Computed values

[hybrid DFT (HSE06)] Pd2P (space group No. 157): density of states within about 0.4 eV of the Fermi level = 0.401 states/eV per atom
[WC] Ca4GaP (space group P4/mmm) (remark: doubtful: it includes the strain energy of another functional's geometry): formation energy = -0.62 eV/atom
[DFT (r2SCAN)] Pd4AuZn5(110) surface (space group No. 123), 8.1 Å film (remark: doubtful): density of states within about 0.2 eV of the Fermi level = 0.402 states/eV per atom
[OFR2] Ti2RuFe2IrZnGa (space group No. 24): density of states within about 0.4 eV of the Fermi level = 0.795 states/eV per atom, spin polarisation near the Fermi level = -56.57 %, largest spin moment on one atom = 1.445 μB
[MACE-MPA-0+D3(BJ) (machine-learned potential)] MgAl2TiO6 (space group No. 146), S_O defect (site 1 of 2), 1 in 24: substitution energy = 4.89 eV
[DFT (r2SCAN)] Ca3Sn (space group No. 176), neutral V_Sn defect, 24-atom cell: density of states within about 0.4 eV of the Fermi level = 0.622 states/eV per atom
[MACE-MPA-0 (machine-learned potential)] Ti3WAl2C2(11-20) surface (space group No. 156), 7.5 Å film: surface energy = 2.48 J/m2
[hybrid DFT (HSE06)] ZrTi2H4 (space group No. 227), Sn_Ti defect, 1 in 16 (remark: doubtful: it includes the strain energy of another functional's geometry): substitution energy = -0.50 eV
[OFR2] HfTi5N5 (space group No. 12) (remark: doubtful: it includes the strain energy of another functional's geometry): formation energy = -1.86 eV/atom
[hybrid DFT (HSE06)] Ba5In4S7Te4 (space group No. 44), Tl_In defect (next to 2 S), 1 in 8: theoretical widest gap near the Fermi level = 1.798 eV, theoretical gap between filled and empty levels = 1.798 eV [measured: undoped Ba5In4S7Te4 (Imm2): band gap 2.13 eV (optical absorption edge)]
[r2SCAN+SOC] ZrTiZnGa (space group No. 119), Sc_Zr defect, 1 in 8 (remark: doubtful: it includes the strain energy of another functional's geometry): substitution energy = -0.04 eV
[DFT (PBEsol)] PdCo7Si2Ge2 (space group No. 6), neutral B_i defect, 24-atom cell, from the pure elements: formation energy = 1.09 eV